Simulation summary

Q: What does r²SCAN+rVV10 give for Rb2BeSiTe2Se2 [C2/c]?
A: The formation enthalpy is -0.9 eV atom⁻¹.

Task: estimate the r2SCAN result for Nb4Al4Si2C9 [P-3m1].
Answer: calculated density 5.07 g/cm3, decomposition energy ΔE_d (compound minus competing phases) 61 meV per atom, cohesive energy of the solid 6.56 eV atom⁻¹ and N(E_F) 0.15 per eV per atom

Q: What does r2SCAN give for La2IrCl2 [P-3m1]?
A: The net magnetization is 0.0 μ_B/atom.

Q: What does r²SCAN+rVV10 give for InTe3 [Cmcm]?
A: The modulus of elasticity in shear is 15 GPa and the Young modulus is 39 GPa.

Q: What does r2SCAN give for MoAlSi [Fdd2]?
A: The mean formation energy of a set of vacancies is 2.43 eV.

Q: What does RPBE give for Ca5Te3 [I4/mmm] (compare: mixture)?
A: The volume calculated with the RPBE functional is 38.40 Å³/atom, the ΔE_f (RPBE) is -1.132 eV atom⁻¹ and the maximum local magnetic moment (RPBE) is 0.00 Bohr magnetons.

Q: What does r2SCAN give for K3DySc2O6 (0001) [P63/mcm] (remark: 4f levels left out)?
A: The semi-local DFT ionization potential (IP) is 1.03 eV and the CBM depth below vacuum (semi-local functional) is -3.34 eV.

Task: estimate the r2SCAN result for Tc3NiPd2 [P63/mmc].
Answer: volume per atom 14 Å³/atom

Q: What does G₀W₀@r²SCAN give for Mg2V2O7 [P-3]?
A: The calculated electronic energy gap E_g in the G0W0 approximation is 3.82 eV.

Q: What does r²SCAN+rVV10 give for V7Te10 [P-1]?
A: The calculated density is 6.48 g/cm3, the decomposition energy ΔE_d (compound minus competing phases) is 13 meV per atom, the cohesive energy of the solid is 4.08 eV atom⁻¹ and the N(E_F) is 0.40 per eV per atom.

Task: estimate the r2SCAN result for Sc2BO2 [R-3m].
Answer: formation enthalpy -2.8 eV atom⁻¹

Q: What does HSE06 give for BiO2 [P4/m]?
A: The calculated E_gap is 1.8 eV.
In the lab, BiO2 (C2/c) shows an optical gap of 2.0 eV (at an unstated temperature).

Task: estimate the r2SCAN result for Co5Si [P4/mmm].
Answer: volume per atom 11 Å³/atom

Q: What does r²SCAN+rVV10 give for Sr3Pt2Sb2IF [R3m]?
A: The calculated density is 6.80 g/cm3, the decomposition energy ΔE_d (compound minus competing phases) is 131 meV per atom, the cohesive energy of the solid is 4.53 eV atom⁻¹ and the N(E_F) is 0.35 per eV per atom.

Task: estimate the r2SCAN result for YFeSi [P4/nmm].
Answer: modulus of elasticity in shear 59 GPa and Young modulus 146 GPa

Task: estimate the r²SCANh result for Sr2PbAl2O3 [R32].
Answer: volume per atom 20 Å³/atom

Task: estimate the r²SCAN+U result for Co3Mn4O14 [Cc].
Answer: formation enthalpy -1.4 eV atom⁻¹

Q: What does r2SCAN give for FeCoB (211) [P4/mbm]?
A: The E_surf is 2.6 J m⁻².

Q: What does r2SCAN give for L10 CoPt [P4/mmm]?
A: The √⟨v_F²⟩ is 6.00 10⁵ m/s, the a-axis plasma frequency is 7.26 eV, the plasma frequency along the b axis is 7.26 eV and the unscreened plasma frequency along c is 6.38 eV.

Task: estimate the evGW0 result for ordered Sr0.5Ca0.5HfO3 [P42mc].
Answer: calculated E_gap 6.9 eV

Q: What does r2SCAN give for CaMo3Se4 (11-1) [P-1]?
A: The E_surf is 0.5 J m⁻².

Task: estimate the r2SCAN result for Hf5Tl2B8 [P-6m2].
Answer: net magnetization 0.0 μ_B/atom

Q: What does r²SCANh give for chalcopyrite CuBS2?
A: The net magnetization is 0.0 μ_B/atom.

Task: estimate the r²SCAN+rVV10 result for EuMg3(BF4)8 [P-1].
Answer: calculated E_gap 2.0 eV

Q: What does r2SCAN give for Na3Pd4Ge4 [I-43m]?
A: The calculated density is 5.85 g/cm3, the decomposition energy ΔE_d (compound minus competing phases) is 20 meV per atom, the cohesive energy of the solid is 3.60 eV atom⁻¹ and the N(E_F) is 0.31 per eV per atom.

Q: What does r²SCAN+rVV10 give for TaReO6 (001) [P21]?
A: The E_surf is 0.5 J m⁻².

Task: estimate the r2SCAN result for Zn5InGaO8 [P2/m].
Answer: calculated density 6.01 g/cm3, decomposition energy ΔE_d (compound minus competing phases) 7 meV per atom and cohesive energy of the solid 4.11 eV atom⁻¹

Q: What does r2SCAN give for Ag20Ge10OS20 (100) [P-1] (remark: may be polar)?
A: The E_surf is 0.5 J m⁻².

Task: estimate the r2SCAN result for thortveitite (Sc2Si2O7).
Answer: calculated density 3.39 g/cm3, decomposition energy ΔE_d (compound minus competing phases) -31 meV per atom and cohesive energy of the solid 6.83 eV atom⁻¹
When it is measured, the density is 3.3 g/cm³ (thortveitite).

Task: estimate the an optimally tuned hybrid (PBE-based) result for BaSrAlTaO6 [F-43m].
Answer: tuned short-range Fock exchange fraction α 25.8 % and spread of the Wannier function used for tuning 1.54 Å²

Task: estimate the r²SCAN+rVV10 result for Pb3Zr2TiO12 [Pc].
Answer: modulus of elasticity in shear 52 GPa and Young modulus 139 GPa

Task: estimate the r²SCAN+rVV10 result for LiMg7Hg7TcSe8S8 [Pm].
Answer: calculated density 5.30 g/cm3, decomposition energy ΔE_d (compound minus competing phases) 161 meV per atom and cohesive energy of the solid 3.08 eV atom⁻¹